DFT results

NiAg2Al3 [P4/mmm], ε_biax = -0.75% in the (001) plane by GGA-PBEsol => volume 14.6 Å³ per atom
3R-copper(I) aluminate, ε_biax = +1.6% in the (0001) plane by GGA-PBEsol => volume 10.2 Å³ per atom [measured: unstrained CuAlO2 (R-3m): volume 10.04 Å³/atom (diffraction)]